Calculated properties

With HSE06, we obtain for a sheet of Sn4HfSSe9 a calculated largest energy gap near the Fermi level of 1.048 eV and a calculated HOMO-LUMO energy gap ΔEHL of 1.048 eV.

Calculations on Hf substituting for In (site 2 of 2) in VInO4-I (1 out of 4) with DSH yield a calculated largest energy gap near the Fermi level of 2.601 eV, a cell spin magnetic moment of 1 Bohr magnetons and a largest on-site spin moment of 0.641 Bohr magnetons.

With HSE06, we obtain for Pb substituting for Nb in Nb2BaO6 [Pbam, orthorhombic] (1 out of 8) a calculated largest energy gap near the Fermi level of 3.958 eV. Measurements on undoped Nb2BaO6 (C2221) find a band gap of 3.84 eV (powder, diffuse reflectance).

With M06-SX, we obtain for Pt substituting for Al (site 1 of 3) in Al4CO4 [Cmc2_1, orthorhombic] (1 out of 24) (remark: doubtful) a calculated largest energy gap near the Fermi level of 1.962 eV.

With HSE06, we obtain for Mn substituting for Cr in CrMgRbF6 [P312, trigonal] (1 out of 6) (remark: doubtful) a calculated largest energy gap near the Fermi level of 3.502 eV.

Calculations on Cs substituting for Ba in laurionite-type BaHOI (x_Cs = 12.5%) with TASK yield a calculated largest energy gap near the Fermi level of 6.389 eV and a calculated HOMO-LUMO energy gap ΔEHL of 0.000 eV.

Calculations on As substituting for P in Cs2PSe5 [P-1] (1 in 4) with HSE06 yield a calculated largest energy gap near the Fermi level of 2.371 eV and a calculated HOMO-LUMO energy gap ΔEHL of 2.371 eV.

With r²SCAN, we obtain for Na substituting for In in CuAu-ordered InCuS2 (1 out of 8) a calculated largest energy gap near the Fermi level of 0.638 eV and a calculated HOMO-LUMO energy gap ΔEHL of 0.000 eV. When undoped InCuS2 (chalcopyrite, I-42d) is measured, the band gap is 1.5 eV.

With r²SCAN, we obtain for Al substituting for Ge (site 1 of 3) in Ge5Si7 [P2, monoclinic] (1 out of 10) a calculated largest energy gap near the Fermi level of 0.578 eV and a calculated HOMO-LUMO energy gap ΔEHL of 0.000 eV.

With LDA, we obtain for C substituting for Ge in pyrite-type GeN2 (1 out of 16) a calculated largest energy gap near the Fermi level of 1.552 eV and a calculated HOMO-LUMO energy gap ΔEHL of 0.760 eV.

Calculations on CdMg2S2Se [Cmc2_1, orthorhombic] with HSE06 yield a calculated largest energy gap near the Fermi level of 3.384 eV and a calculated HOMO-LUMO energy gap ΔEHL of 3.384 eV.

With DD-r2SCANH, we obtain for Lu substituting for Hf in HfSi2C3 [Imm2, orthorhombic] (1 out of 9) a calculated largest energy gap near the Fermi level of 0.463 eV, a calculated HOMO-LUMO energy gap ΔEHL of 0.460 eV, a cell spin magnetic moment of 1 Bohr magnetons and a largest on-site spin moment of 0.212 Bohr magnetons.